First-principles data

Experimentally, CdO (Fm-3m) has a volume of 12.94 Å³/atom (diffraction). CdO (Fm-3m) was studied in optB86b-vdW, where its average volume per atom equals 13.1 Å³ per atom. In experiments on Ge1 Te4 Zr1 (Cmc21), the optical gap is 0.5 eV (roughly, an indirect gap, at room temperature, from a Tauc plot, on bulk flakes). Ge1 Te4 Zr1 (Cmc2_1) was studied in HSE, where its calculated bandgap equals 0.87 eV. cubic Cs2AgBiBr6 was studied in SCAN, where its formation energy from the elements equals -1.25 eV atom⁻¹. Measurements on I4 S1 Tl6 (P4/mnc) find a formation enthalpy of -595.1 kJ/mol (298 K, EMF). Within r²SCAN, I4 S1 Tl6 (P4/mnc) is found to have a formation energy from the elements of -0.69 eV atom⁻¹. Within rVV10, CaFe4Sb12 (Im-3) is found to have a spin magnetic moment of Fe of 0.62 μB. In the lab, NiCl2 (R-3m) shows a = 3.47 Å. CdCl2-type NiCl2 was studied in PBE+U, where its unit-cell edge length a equals 3.541 angstrom and its lattice parameter c equals 20.341 angstrom. Measurements on NiSe2 (Pa-3) find a = 5.96 Å (pyrite). penroseite (NiSe2) was studied in LAK, where its unit-cell edge length a equals 6.209 angstrom. As measured, CaZrO3 (Pm-3m) has a = 4.02 Å (diffraction). Within LDA, cubic CaZrO3 (Pm-3m) is found to have a unit-cell edge length a of 4.064 angstrom. matlockite-type LaOCl was studied in r²SCAN0, where its calculated bandgap equals 6.79 eV. Experimentally, NbFeSb (F-43m) has a Debye temperature of 375 K (polycrystal, calorimetric, C/T vs T² fit below 11 K). half-Heusler NbFeSb was studied in RPBE, where its longitudinal acoustic velocity (vL) equals 5.59 km/s, its S-wave velocity VS equals 3.04 km/s and its θD equals 384 K. Experiment gives Bi7 F11 O5 (C2) a volume of 14.85 Å³/atom (293 K, diffraction). Bi7 F11 O5 (C2) was studied in r²SCAN, where its average volume per atom equals 14.9 Å³ per atom. In experiments on BiB3O6 (C2), the volume is 11.13 Å³/atom (diffraction). Within PBE0, BIBO (BiB3O6) is found to have an average volume per atom of 11.8 Å³ per atom.